formula & space group & system & functional & remark & result & experiment \\
\hline
trigonal Hf$_2$VTiS$_8$ & P-3m1, no. 164 & - & r2SCAN+D3(BJ) & - & formation energy from the elements -1.57 eV/atom & - \\
cubic lanthanum titanium trioxide & Pm-3m, no. 221 & - & PBEsol & - & volume 11.9 Å³ per atom & volume 12.05 Å³/atom (diffraction) \\
PbZrSe3 & Pnma & - & PET-OMAD-S (machine-learned potential) & - & wavenumber of the lowest-lying optical phonon at the Brillouin zone centre (negative if imaginary) 16.80 cm⁻¹ & - \\
trigonal Al$_6$Cu$_2$CoAg & P3m1, no. 156 & - & WC & doubtful: it includes the strain energy of another functional's geometry & formation energy from the elements -0.27 eV/atom & - \\
monoclinic AgPd$_2$Ba$_2$ & C2/c, no. 15 & - & MACE-MPA-0 (machine-learned potential) & - & formation energy from the elements -0.47 eV/atom & - \\
rhombohedral FeBi$_2$TiO$_6$ & R3, no. 146 & - & PBEsol & - & N(E) within ~0.2 eV of E$_F$ 0.451 states/eV per atom; spin polarization around the Fermi energy -99.77 %; isotropic shear modulus μ (Hill approximation) 28.15 GPa; modulus of elasticity (Hill average) 77.61 GPa; second-order elastic constant C$_{11}$ 189.7 GPa; second-order elastic constant C$_{12}$ 121.9 GPa & - \\
tetragonal GaInCu$_2$Pd$_4$ & I4/mmm, no. 139 & - & r²SCAN & - & formation energy from the elements -0.43 eV/atom & - \\
cubic krypton & Fm-3m, no. 225 & at 1.5 GPa & HSE06+D3 & doubtful & hole eff. mass (directional harmonic avg.) 1.536 mₑ & - \\
Fe2Sb3 & R-3c & +0.75% biaxial strain in the (0001) plane & r2SCAN+rVV10 & - & N(E) within ~0.2 eV of E$_F$ 0.669 states/eV per atom; spin polarization around the Fermi energy -27.05 %; maximum atom-resolved spin moment 2.486 μB & - \\
trigonal Hg$_2$RaP$_2$ & P-3m1, no. 164 & - & HSE06 & - & N(E) within ~0.2 eV of E$_F$ 0.036 states/eV per atom & - \\
monoclinic Ti$_4$HfN & C2/c, no. 15 & - & r²SCAN & - & shortest Hf–neighbor distance in the first coordination shell 2.963 Å; d$_{max}$ from Hf to its first coordination shell 3.114 Å & - \\
monoclinic Pt$_4$FeMn$_3$ & P2/m, no. 10 & on the lattice of Mn3FeNi4 & PBEsol & - & net spin moment 1.53 μB per atom & - \\
trigonal W$_2$NbTaSe$_6$Te$_2$ & P3m1, no. 156 & - & rev-vdW-DF2 & doubtful: it includes the strain energy of another functional's geometry & formation energy from the elements -0.39 eV/atom & - \\
TaSn2S2Se4 & C2/m & - & rev-vdW-DF2 & - & formation energy from the elements -0.52 eV/atom & - \\
hexagonal IrPtBa$_2$Sb$_2$ & P-6m2, no. 187 & - & PBEsol & - & formation energy from the elements -0.70 eV/atom & - \\
PdPt3GeSi3 & R3m & - & r2SCAN-L & - & N(E) within ~0.2 eV of E$_F$ 0.189 states/eV per atom & - \\
VMoO2 & R-3m & - & r²SCAN & - & N(E) within ~0.2 eV of E$_F$ 0.679 states/eV per atom; average band velocity magnitude at E$_F$ 3.491 10⁵ m/s & - \\
tetragonal Ga$_2$Cu$_2$Ba & P4/nmm, no. 129 & - & LDA & - & calculated energy band gap 0.00 eV & - \\
cubic Rh$_2$MgS$_4$ & Fd-3m, no. 227 & - & HSE06 & - & calculated smallest valence-to-conduction band gap at the same k-point 2.244 eV & - \\
cobaltous iodide & - & 2D sheet & WC & - & N(E) within ~0.2 eV of E$_F$ 1.718 states/eV per atom; spin polarization around the Fermi energy -55.93 %; maximum atom-resolved spin moment 2.275 μB & - \\
SrIr2In9 & P6/mmm & +2.4% biaxial strain in the (11-20) plane, other dimensions held & r²SCAN & - & N(E) within ~0.4 eV of E$_F$ 0.277 states/eV per atom; strain energy 12.08 meV/atom; half-trace of the in-plane stress tensor (compression negative) 3.124 GPa & - \\
rhombohedral PbSi$_7$C$_3$Ge$_5$ & R3m, no. 160 & at 12 GPa & r²SCAN & - & N(E) within ~0.4 eV of E$_F$ 0.104 states/eV per atom & - \\
monoclinic Ag$_2$InYBa$_2$S$_2$Se$_4$ & C2/m, no. 12 & +1.5% uniaxial strain along [100], other dimensions held & HSE06 & - & calculated smallest valence-to-conduction band gap at the same k-point 1.382 eV; hole eff. mass (directional harmonic avg.) 0.478 mₑ; strain energy 1.206 meV/atom; σ (uniaxial, tension positive) 0.993 GPa & - \\
hexagonal Ga$_2$PbIr$_2$ & P6$_3$/mmc, no. 194 & - & r²SCAN & - & compression modulus 131 GPa & - \\
CoRh & Pnma & - & r²SCAN & - & D$_{calc}$ 10.68 g cm⁻³; average nearest-neighbor distance 2.571 Å; unit cell dimension a 4.600 Å; b 4.201 Å; cell length c 5.209 Å; average nearest-neighbor distance at the 12-coordinate Rh site 2.616 Å & - \\
hexagonal GaPdZr & P6$_3$/mmc, no. 194 & - & PET-OMat-S (machine-learned potential) & - & isotropic shear modulus μ (Hill approximation) 50.31 GPa; modulus of elasticity (Hill average) 133.2 GPa; second-order elastic constant C$_{11}$ 237.5 GPa; second-order elastic constant C$_{12}$ 99.31 GPa; second-order elastic constant C$_{13}$ 83.42 GPa; second-order elastic constant C$_{33}$ 154.8 GPa & - \\
alpha-elemental nitrogen & Pa-3, no. 205 & at 2 GPa & PET-MAD-S 1.6+D3(BJ) (machine-learned potential) & - & volume 16.5 Å³ per atom & - \\
ordered W$_{0.5}$Mo$_{0.5}$O$_3$ & - & 2D sheet & GLLB-SC & - & calculated smallest valence-to-conduction band gap at the same k-point 3.961 eV & - \\
orthorhombic Pb$_4$SSe$_2$Te & Cmme, no. 67 & - & HSE06 & - & calculated energy band gap 0.63 eV & - \\
HfTiAg10 & I4/mmm & -0.5% uniaxial strain along [001] & AM05 & - & calculated energy band gap 0.00 eV & - \\
rhombohedral La$_2$Te$_2$S & R-3m, no. 166 & +3% biaxial strain in the (0001) plane & TASK & - & hole eff. mass (directional harmonic avg.) 1.597 mₑ & - \\
orthorhombic Cu$_2$Cs$_4$PSb & Amm2, no. 38 & - & WC & doubtful: it includes the strain energy of another functional's geometry & formation energy from the elements -0.32 eV/atom & - \\